Calculated properties

CdSn3O4, free-standing 2D crystal, constrained to the PbSn3O4 lattice
functional: PW91
remark: doubtful
conduction band minimum below the vacuum level: 2.89 eV

AlInGa2O6 (P-3m1, no. 164)
functional: SevenNet-0+D3(BJ) (machine-learned potential)
B_0: 186 GPa

loellingite iron diarsenide
functional: LAK
computed bandgap: 0.75 eV
expt.: band gap = 0.22 eV

RhPt (R-3m, no. 166)
functional: SCAN
V/N: 14.2 Å^3/atom

w-BN (P63mc), +1.5% biaxial strain in the (0001) plane
functional: GFN1-xTB (tight binding)
energy relative to the unstrained structure: 8.490 meV atom⁻¹
mean in-plane normal stress in the tension-positive convention: 14.88 GPa

InGaSe2 (R3m), +4.5% uniaxial strain along [1-100], other dimensions held
functional: PET-OMAD-S+D3(BJ) (machine-learned potential)
energy relative to the unstrained structure: 11.82 meV atom⁻¹
stress along the uniaxial loading direction (positive for tension): 3.257 GPa

ceria (CeO2), (111) biaxial strain, ε = +1.5%
functional: DFT-HSE06
computed bandgap: 3.55 eV
expt.: unstrained CeO2 (Fm-3m): band gap = 3.2 eV (approximate value)

ordered Si0.125Ge0.875 (P3m1, no. 156), under uniaxial strain of -4.5% in the [0001] direction
functional: DFT-PBEsol
strain averaged over the two transverse directions: 0.932 %

BeZnO2 (I-42d)
functional: DFT-PBE
total (electronic + ionic) dielectric constant: 9.2

SiGe3 (P3m1), +3% biaxial strain in the (0001) plane
functional: DFT-PBE
V/N: 24.2 Å^3/atom

SnPbF8, free-standing 2D crystal
functional: PW91
conduction band minimum below the vacuum level: 7.90 eV

YGaAl2N4 (P3m1, no. 156)
functional: DFT (LDA)
V/N: 12.1 Å^3/atom

rocksalt rubidium chloride (Fm-3m, no. 225)
functional: DFT-PBEsol
lattice parameter along the a axis: 6.544 Å
theoretical density: 2.866 g/cm³
⟨d_NN⟩: 3.272 Å
expt.: a = 6.58 Å (rock-salt, 298 K), density = 2.76 g/cm³ (cubic, 298 K)

Ga4I7 (R-3m, no. 166), constrained to the Ga4Br7 lattice
functional: DFT-r2SCAN
⟨d_NN⟩: 2.698 Å
d_avg (I site to first-shell neighbours): 2.577 Å

InGa3Tl2P6 (P-4m2, no. 115)
functional: PET-OMAD-S (machine-learned potential)
C44: 42.28 GPa
Voigt-Reuss-Hill Poisson ratio ν_VRH: 0.296
longitudinal sound velocity v_l (polycrystalline): 4.458 km s⁻¹
transverse sound velocity v_t of the polycrystalline aggregate: 2.400 km s⁻¹
Debye temperature derived from elastic moduli: 279.9 K

Ga2PSb (P-4m2), P-4m2 order with 33% unlike pairs
functional: HSE06@PBE
computed bandgap: 0.94 eV

Ru5Cu2Al3 (P2/m, no. 10), at p = 20 GPa
functional: DFT-PBEsol
density of electronic states g(E) within roughly 0.2 eV on either side of the Fermi level: 0.929 states/eV per atom

ordered In0.4Ga0.6As (C2, no. 5)
functional: DFT-r2SCAN
remark: doubtful: it includes the strain energy of another functional's geometry
heat of formation: -0.42 eV atom⁻¹

WS2 (Pa-3)
functional: DFT-r2SCAN
remark: doubtful: it includes the strain energy of another functional's geometry
ΔE relative to R3m: 698.8 meV atom⁻¹

SrBrI (P3m1, no. 156)
functional: optB88-vdW
B_0: 14 GPa

MgZn6O7 (Cm, no. 8), (001) biaxial strain, ε = +1%
functional: DFT-PBE
longest O–neighbour distance in the first coordination sphere: 2.016 Å
lattice strain Δd/d_0 of the (001) planes: -1.268 %

CoPtGeSi (Pm, no. 6)
functional: DFT-PBE
V/N: 14.2 Å^3/atom

ZrPI, free-standing 2D crystal, in-plane strain: +3%, biaxial
functional: DFT-PBEsol
remark: doubtful
conduction band minimum below the vacuum level: 4.78 eV

rock-salt TiN (Fm-3m)
functional: LAK
density of electronic states g(E) within roughly 0.4 eV on either side of the Fermi level: 0.425 states/eV per atom

K2AuAs (Cmcm, no. 63), (001) biaxial strain, ε = +2%
functional: DFT-PBE
average electron effective mass: 0.27 m_e

BiSbSe3, free-standing 2D crystal
functional: PET-MAD-S 1.6+D3(BJ) (machine-learned potential)
remark: without LO-TO splitting
ω_max(Γ): 205 cm⁻¹

graphite (C) (P63/mmc), +1% biaxial strain in the (0001) plane
functional: vdW-DF
remark: doubtful
wavenumber of the lowest-lying optical phonon at the Brillouin zone centre (negative if imaginary): -43.05 cm⁻¹

Co3IrSiGe (Pm, no. 6)
functional: DFT-r2SCAN
density of electronic states g(E) within roughly 0.4 eV on either side of the Fermi level: 0.609 states/eV per atom
spin polarization near the Fermi level: -40.99 %
maximum spin magnetic moment on a single atom: 1.510 μ_B

SbNbO4 (Cmmm, no. 65)
functional: GW (G₀W₀@PBEsol)
computed minimum vertical band gap: 0.862 eV
expt.: SbNbO4 (Pna21): band gap = 3.12 eV (powder)

Zr2Nb3C2N3 (Cm, no. 8)
functional: PET-OMAD-S (machine-learned potential)
heat of formation: -1.21 eV atom⁻¹

WZrS2Te2 (P-6m2, no. 187)
functional: rVV10
density of electronic states g(E) within roughly 0.2 eV on either side of the Fermi level: 0.578 states/eV per atom

PbIrPAs (P3m1, no. 156), (0001) biaxial strain, ε = -1%
functional: LAK
density of electronic states g(E) within roughly 0.2 eV on either side of the Fermi level: 0.393 states/eV per atom
mean Fermi speed: 6.919 10⁵ m/s